DFT results

ordered Cd0.625Hg0.375S (P3m1, No. 156), +1.6% biaxial strain parallel to (11-20) by r²SCAN => lattice parameter a 4.213 Å, unit-cell edge length c 27.63 Å, mass per unit volume 5.650 g cm⁻³, mean nearest-neighbour (NN) spacing 2.565 Å, minimum first-shell distance around Hg 2.575 Å, d_max from Hg to its first coordination shell 2.589 Å
Sc5Co4Sn (P4/mmm, No. 123) by GGA-PBEsol => lattice parameter a 3.066 Å, unit-cell edge length c 17.06 Å, mass per unit volume 5.998 g cm⁻³, mean nearest-neighbour (NN) spacing 2.701 Å
Mg2BeCd3Te6 (P3m1) by r²SCAN => lattice parameter a 4.507 Å, unit-cell edge length c 22.30 Å, mass per unit volume 4.913 g cm⁻³, mean nearest-neighbour (NN) spacing 2.727 Å
Rh4Ni3 (Cm, No. 8), at 5 gigapascals by r²SCAN => lattice parameter a 8.259 Å, b 3.651 Å, unit-cell edge length c 5.790 Å, mass per unit volume 11.29 g cm⁻³, mean nearest-neighbour (NN) spacing 2.543 Å, minimum first-shell distance around Ni 2.518 Å
Pd3TeSSe4 (P3m1, No. 156), +1.5% biaxial strain parallel to (0001) by r2SCAN+D3(BJ) => lattice parameter a 3.831 Å, unit-cell edge length c 14.30 Å, mass per unit volume 7.265 g cm⁻³, mean nearest-neighbour (NN) spacing 2.539 Å, minimum first-shell distance around Pd 2.491 Å, d_max from Pd to its first coordination shell 2.628 Å
ZrTiN2 (C2/m) by r²SCAN => lattice parameter a 10.38 Å, b 3.133 Å, unit-cell edge length c 5.444 Å, mass per unit volume 6.362 g cm⁻³, mean nearest-neighbour (NN) spacing 2.161 Å, cell angle beta (conventional cell) 99.97 degrees
U2NiZnSn2 (P-6m2, No. 187) by GGA-PBEsol => lattice parameter a 4.825 Å, unit-cell edge length c 5.722 Å, mass per unit volume 12.05 g cm⁻³, mean nearest-neighbour (NN) spacing 2.748 Å, minimum first-shell distance around Zn 2.786 Å, d_max from Zn to its first coordination shell 3.176 Å
V5S4 (I4/m, No. 87) by r²SCAN => lattice parameter a 8.936 Å, unit-cell edge length c 3.167 Å, mass per unit volume 5.028 g cm⁻³, mean nearest-neighbour (NN) spacing 2.340 Å, minimum first-shell distance around V 2.321 Å, d_max from V to its first coordination shell 2.616 Å; vs experiment: a = 8.988, c = 3.224 Å (diffraction)
CsPbBr3 (P4/mbm), -1.2% biaxial strain in the (001) plane by HSE => lattice parameter a 8.173 Å, unit-cell edge length c 6.072 Å, mass per unit volume 4.747 g cm⁻³, mean nearest-neighbour (NN) spacing 3.142 Å, minimum first-shell distance around Br 2.987 Å, d_max from Br to its first coordination shell 3.036 Å; vs experiment: unstrained CsPbBr3 (orthorhombic, Pnma): density 4.86 g/cm³
C6H5NO2 (P-1), at 0.5 GPa by HSE06+D3 => lattice parameter a 6.244 Å, b 7.047 Å, mass per unit volume 1.583 g cm⁻³, mean nearest-neighbour (NN) spacing 1.138 Å, minimum first-shell distance around C 1.078 Å, d_max from C to its first coordination shell 1.494 Å
Sc3Ru2Ga (P4/mmm, No. 123), -2% biaxial strain parallel to (001) by r²SCAN => lattice parameter a 3.194 Å, unit-cell edge length c 9.872 Å, mass per unit volume 6.707 g cm⁻³, mean nearest-neighbour (NN) spacing 2.751 Å, minimum first-shell distance around Sc 2.705 Å, d_max from Sc to its first coordination shell 3.634 Å
Co2NiAg3 (P3m1, No. 156) by GGA-PBEsol => lattice parameter a 2.686 Å, unit-cell edge length c 13.17 Å, mass per unit volume 10.10 g cm⁻³, mean nearest-neighbour (NN) spacing 2.585 Å, minimum first-shell distance around Ni 2.382 Å, d_max from Ni to its first coordination shell 2.702 Å
C2H8FN4O4P (Cc, No. 9), at 4.5 gigapascals by r2SCAN+D3(BJ) => lattice parameter a 6.596 Å, b 6.379 Å, unit-cell edge length c 15.05 Å, mass per unit volume 2.166 g cm⁻³, mean nearest-neighbour (NN) spacing 1.147 Å, minimum first-shell distance around H 1.005 Å; vs experiment: C2H8FN4O4P (Cc): a = 6.657, b = 6.995, c = 16.288 Å (single crystal, 119.8 K, single-crystal X-ray diffraction, on the paper's own axes)
MgTaCo4Ga2 (P4/mmm), +0.75% uniaxial strain along [110] by r²SCAN => lattice parameter a 4.172 Å, unit-cell edge length c 5.762 Å, mass per unit volume 9.613 g cm⁻³, mean nearest-neighbour (NN) spacing 2.529 Å, minimum first-shell distance around Mg 2.546 Å, d_max from Mg to its first coordination shell 2.546 Å
CH7Ga3O (P-1, No. 2), at 1.5 gigapascals by rVV10 => lattice parameter a 6.157 Å, b 6.464 Å, mass per unit volume 2.668 g cm⁻³, mean nearest-neighbour (NN) spacing 1.502 Å, minimum first-shell distance around H 1.547 Å, d_max from H to its first coordination shell 1.757 Å
MgCu2SiTe3S (Pc) by r²SCAN => lattice parameter a 6.813 Å, b 7.105 Å, unit-cell edge length c 10.69 Å, mass per unit volume 4.894 g cm⁻³, mean nearest-neighbour (NN) spacing 2.381 Å, cell angle beta (conventional cell) 128.8 degrees
alpha-B (R-3m), -1.6% uniaxial strain along [11-20] by HSE => lattice parameter a 4.870 Å, unit-cell edge length c 12.51 Å, mass per unit volume 2.540 g cm⁻³, mean nearest-neighbour (NN) spacing 1.711 Å, minimum first-shell distance around B 1.663 Å, d_max from B to its first coordination shell 1.998 Å; vs experiment: unstrained B (R-3m): a = 4.907, c = 12.566 Å (X-ray diffraction); unstrained B (α, R-3m): density 2.46 g/cm³ (298 K)
χ-WCo3, in the ferromagnetic phase by GGA-PBEsol => lattice parameter a 5.044 Å, unit-cell edge length c 4.043 Å, mass per unit volume 13.45 g cm⁻³, mean nearest-neighbour (NN) spacing 2.463 Å; vs experiment: WCo3 (Ni3Sn type (D0_19), P63/mmc): a = 5.13, c = 4.13 Å (X-ray diffraction)
Sr2CoZnO2Se2 (P3m1) by HSE => lattice parameter a 4.031 Å, unit-cell edge length c 11.79 Å, mass per unit volume 4.897 g cm⁻³, mean nearest-neighbour (NN) spacing 2.174 Å
SrBi2O6 (P-31m, No. 162), at 7.5 gigapascals by r²SCAN => lattice parameter a 5.528 Å, unit-cell edge length c 5.033 Å, mass per unit volume 7.499 g cm⁻³, mean nearest-neighbour (NN) spacing 2.136 Å; vs experiment: SrBi2O6 (P-31m) at ambient pressure: a = 5.541, c = 5.34 Å (diffraction)
Ba2CdN2 (I4/mmm, No. 139), ε_[110] = +1%, uniaxial by r²SCAN => lattice parameter a 4.199 Å, unit-cell edge length c 13.76 Å, mass per unit volume 5.682 g cm⁻³, mean nearest-neighbour (NN) spacing 2.274 Å, avg. transverse strain εT -0.191 %
C4H6Cl10Si4 (P-1) by r2SCAN+D3(BJ) => lattice parameter a 6.163 Å, b 8.284 Å, unit-cell edge length c 8.983 Å, mass per unit volume 1.936 g cm⁻³, mean nearest-neighbour (NN) spacing 1.617 Å, minimum first-shell distance around H 1.094 Å; vs experiment: a = 6.19, b = 8.397, c = 9.041 Å (single crystal, 293 K, single-crystal X-ray diffraction, on the paper's own axes)
FePt2 (I4_1/amd, No. 141), in the ferromagnetic phase by r²SCAN => lattice parameter a 3.859 Å, unit-cell edge length c 23.27 Å, mass per unit volume 17.09 g cm⁻³, mean nearest-neighbour (NN) spacing 2.707 Å
ordered Zn0.5Cd0.5Se (R3m, No. 160) by GGA-PBEsol => lattice parameter a 4.133 Å, unit-cell edge length c 40.94 Å, mass per unit volume 5.523 g cm⁻³, mean nearest-neighbour (NN) spacing 2.506 Å
Pd3Au2Ga2 (C2/m) by r²SCAN => lattice parameter a 7.482 Å, b 4.339 Å, unit-cell edge length c 7.359 Å, mass per unit volume 12.59 g cm⁻³, mean nearest-neighbour (NN) spacing 2.618 Å, cell angle beta (conventional cell) 109.8 degrees
HfNi4Au (F-43m, No. 216) by r²SCAN => lattice parameter a 6.749 Å, mass per unit volume 13.18 g cm⁻³, mean nearest-neighbour (NN) spacing 2.518 Å
Pt2Al3 (P-3m1, No. 164), ε_[11-20] = +1%, uniaxial by r²SCAN => lattice parameter a 4.210 Å, unit-cell edge length c 5.175 Å, mass per unit volume 9.783 g cm⁻³, mean nearest-neighbour (NN) spacing 2.507 Å, minimum first-shell distance around Pt 2.492 Å, d_max from Pt to its first coordination shell 2.990 Å; vs experiment: unstrained Pt2Al3 (Ni2Al3 type, P-3m1): a = 4.207, c = 5.173 Å (powder XRD with LaB6 standard); unstrained Pt2Al3 (phase not stated): density 9.862 g/cm³ (phase stable below 1794 K, X-ray)
Sr4PbS5 (I4/mmm) by r²SCAN => lattice parameter a 4.265 Å, unit-cell edge length c 30.19 Å, mass per unit volume 4.341 g cm⁻³, mean nearest-neighbour (NN) spacing 3.008 Å
1T-TiSe2, ε_[1-100] = -1.5%, uniaxial by r2SCAN+D3(BJ) => lattice parameter a 3.501 Å, unit-cell edge length c 6.051 Å, mass per unit volume 5.273 g cm⁻³, mean nearest-neighbour (NN) spacing 2.534 Å, minimum first-shell distance around Se 2.534 Å, d_max from Se to its first coordination shell 2.546 Å; vs experiment: unstrained TiSe2 (CdI2 type, P-3m1): a = 3.53, c = 6 Å; unstrained TiSe2 (hexagonal, P-3m1): density 5.26 g/cm³
InGa3O6 (Cm) by r²SCAN => lattice parameter a 11.51 Å, b 3.179 Å, unit-cell edge length c 6.758 Å, mass per unit volume 5.953 g cm⁻³, mean nearest-neighbour (NN) spacing 1.881 Å, cell angle beta (conventional cell) 108.7 degrees
CoNiSi2 (P21), +3.6% biaxial strain in the (010) plane by r²SCAN => lattice parameter a 4.569 Å, b 4.293 Å, unit-cell edge length c 4.579 Å, mass per unit volume 6.426 g cm⁻³, mean nearest-neighbour (NN) spacing 2.305 Å, minimum first-shell distance around Ni 2.312 Å
VCo2Si3 (R3m, No. 160), ε_[0001] = +1%, uniaxial by r²SCAN => lattice parameter a 3.733 Å, unit-cell edge length c 19.25 Å, mass per unit volume 5.425 g cm⁻³, mean nearest-neighbour (NN) spacing 2.308 Å, minimum first-shell distance around Si 2.308 Å, d_max from Si to its first coordination shell 2.750 Å